Simulation summary

Q: What does GGA-PBEsol give for Ga2LaNiRh (space group No. 119)?
A: The volume is 17.7 Å³ per atom.

Task: estimate the HSE12s result for Ag2Zn (space group No. 139).
Answer: volume 16.8 Å³ per atom

Q: What does PET-OMat-S (machine-learned potential) give for Be2Cd2MgTe5 (space group No. 119)?
A: The volume is 30.0 Å³ per atom.

Task: estimate the r²SCAN result for hexagonal molybdenum monophosphide (+3% biaxial strain in the (11-20) plane).
Answer: density of states within about 0.2 eV of the Fermi level 0.390 states/eV per atom, mean Fermi velocity 6.178 10⁵ m/s, energy relative to the unstrained cell 37.43 meV/atom and mean in-plane stress, positive in tension 13.44 GPa

Q: What does HSE give for AuBr2I2K5 (space group No. 8) (remark: doubtful: it includes the strain energy of another functional's geometry)?
A: The energy of mixing from K5AuI4 and K5AuBr4 in the C2/m structure is 4.795 meV/atom.

Task: estimate the TM result for BInSb2 (space group No. 115) (-1% uniaxial strain along [100]).
Answer: density of states within about 0.2 eV of the Fermi level 0.142 states/eV per atom, energy relative to the unstrained cell 0.415 meV/atom and uniaxial stress, positive in tension -0.449 GPa

Q: What does GGA-PBEsol give for CSiSn8 (space group No. 82)?
A: The shear modulus (Hill average) is 29.62 GPa, the Young's modulus (Hill average) is 75.17 GPa, the elastic constant C11 is 86.92 GPa, the elastic constant C12 is 32.69 GPa, the elastic constant C13 is 41.13 GPa and the elastic constant C33 is 84.23 GPa.

Task: estimate the PET-OMAD-S (machine-learned potential) result for β′-CuZn.
Answer: volume 12.3 Å³ per atom
Experimentally, CuZn (Pm-3m) has a volume of 12.77 Å³/atom (diffraction).

Q: What does r2SCAN+D3(BJ) give for niobium(IV) sulfide (space group No. 194)?
A: The volume is 19.1 Å³ per atom.

Task: estimate the PET-OMat-S (machine-learned potential) result for IrNi3Rh5 (space group No. 157) (on the lattice of Co5IrNi3) (remark: without LO-TO splitting).
Answer: highest zone-center phonon frequency 345 cm⁻¹

Q: What does optPBE-vdW give for calcium metaniobate (space group No. 12)?
A: The formation energy is -3.14 eV per atom.
In experiments on CaNb2O6 (Pbcn), the formation enthalpy is -2664 kJ/mol (powder, 298.15 K).

Q: What does rVV10 give for h-BN (space group P63/mmc) (+4.5% shear strain between [1-100] and [0001])?
A: The lowest optical phonon at the zone centre (negative if imaginary) is 44.62 cm⁻¹.